Simulation summary

Crystal & Symmetry & lab value & Theory & Result \\
\hline
CuO & P42/mmc & - & PBE+D2 & average DOS within approximately ±0.2 eV of the Fermi level 0.551 states/eV per atom; Fermi-surface average of v_F 3.006 10⁵ m/s \\
Fe & Im-3m & ordered moment = 2.2 μB (for Fe, neutron scattering) & PBE & average DOS within approximately ±0.2 eV of the Fermi level 0.872 states/eV per atom; Fermi-surface average of v_F 4.484 10⁵ m/s; spin polarisation in the vicinity of the Fermi level 45.35 %; maximum local spin moment 2.083 μ_B \\